orthorhombic SrCaSi in Pnma by HSE06 hybrid DFT -> computed VBM–CBM gap 0.85 eV
monoclinic Na3NbSbO2(PO4)3 in Cc by r2SCAN meta-GGA -> computed VBM–CBM gap 2.83 eV
brucite-type zinc hydroxide by HSE06 hybrid DFT -> computed VBM–CBM gap 4.56 eV
monoclinic tantalum dioxyfluoride in Cc by HSE06 hybrid DFT -> computed VBM–CBM gap 4.32 eV; vs observed: TaO2F (perovskite-type with empty A site, Pm-3m): band gap 4.1 eV (powder, diffuse reflectance)
magnesium scandium sulfide thiospinel by r2SCAN meta-GGA -> computed VBM–CBM gap 1.99 eV; vs observed: band gap 3.0 eV (powder, 300 K, optical)
monoclinic Sr2LaNbO6 in P21 by r2SCAN meta-GGA -> computed VBM–CBM gap 4.05 eV
chalcopyrite magnesium germanium arsenide by DFT (PBE) -> computed VBM–CBM gap 0.55 eV
orthorhombic LiAuSe in Cmcm by r2SCAN+rVV10 -> computed VBM–CBM gap 1.75 eV
LiCdSb in P63mc by HSE06 hybrid DFT -> computed VBM–CBM gap 0.70 eV
cubic Cu4Zn3Ga in Im-3m by r2SCAN meta-GGA -> computed VBM–CBM gap 0.00 eV
tetragonal ReGa2Ge in P42/mnm by r2SCAN meta-GGA -> computed VBM–CBM gap 0.35 eV
La2CeO5 in R-3m by r2SCAN meta-GGA -> computed VBM–CBM gap 2.26 eV